Calculated properties

r2SCAN run on AgCuSc2Te4 in No. 156, temperature: 300 finished: lattice thermal conductivity in its best direction at 300 K by the Boltzmann equation in r2SCAN = 1.79 W/(m K), mean lattice thermal conductivity with one isotope of each element at 300 K by the Boltzmann equation in r2SCAN = 1.50 W/(m K), share of the heat-carrying phonons' scattering that is by four-phonon collisions at 300 K by the Boltzmann equation in r2SCAN = 15.5 %, free path beyond which half of the heat is carried at 300 K by the Boltzmann equation in r2SCAN = 30.8 nm, lattice thermal conductivity along a at 300 K by the Boltzmann equation in r2SCAN = 1.79 W/(m K), lattice thermal conductivity along b at 300 K by the Boltzmann equation in r2SCAN = 1.79 W/(m K)
r2SCAN+U run on Hf3V4O16 in P-4m2, no spin finished: volume = 12.3 Å³ per atom
r2SCAN run on monoclinic strontium chromate finished: volume = 14.3 Å³ per atom; vs experimental value: volume 14.26 Å³/atom (diffraction)
r2SCAN run on Be2B2O5 in No. 44, (010) slab finished: surface energy = 0.86 J/m²
r2SCAN+rVV10 run on TlV3O9 in No. 12 finished: density = 5.32 g/cm³, cohesive energy = 5.47 eV/atom
Boltzmann equation in r2SCAN run on ThAsH in No. 187, temperature: 300 finished: mean lattice thermal conductivity in r2SCAN at 300 K = 24.7 W/(m K), lattice thermal conductivity in its worst direction at 300 K by the Boltzmann equation in r2SCAN = 21.69 W/(m K), ratio of the best direction's lattice thermal conductivity to the worst's at 300 K by the Boltzmann equation in r2SCAN = 1.21, mean width of the phonons, as a share of their frequency, at 300 K by the Boltzmann equation in r2SCAN = 0.35 %, share of the lattice thermal conductivity that is tunnelling between modes at 300 K by the Boltzmann equation in r2SCAN = 0.04 %
r2SCAN+rVV10 run on Li2CdBr4 in No. 65 finished: shear modulus = 14 GPa, Young's modulus = 36 GPa
the bands' velocities (r2SCAN, with PBEsol's spin-orbit correction) run on ThB2C in R-3m, spin-orbit: if heavy finished: plasma energy in r2SCAN = 3.93 eV
r2SCAN run on Sc5GeSe5 in No. 12 finished: resistivity at 300 K of a square wire 8 nm wide in r2SCAN, with any correction for spin-orbit coupling = 46.5 μΩ cm, Drude lifetime of the electrons at 300 K in r2SCAN, with any correction for spin-orbit coupling = 21.7 fs, phonon-limited resistivity at 77 K by Ziman's formula = 3.25 μΩ cm, plasma energy in r2SCAN, with any correction for spin-orbit coupling = 2.82 eV, rise of the phonon-limited resistivity with temperature at 300 K in r2SCAN, with any correction for spin-orbit coupling = 0.382 % per K, ratio of the highest to the lowest resistivity by direction in r2SCAN, with any correction for spin-orbit coupling = 1.27
r2SCAN run on Ba2Te7O16 in C2, (11-2) surface (remark: may be polar) finished: surface energy = 0.51 J/m²
r2SCAN run on ZnBPO in No. 160 finished: formation energy = -1.04 eV per atom
r2SCAN run on Ti2Ta2O9 in No. 12, temperature: 300 finished: lattice thermal conductivity along c at 300 K by the Boltzmann equation in r2SCAN = 3.72 W/(m K)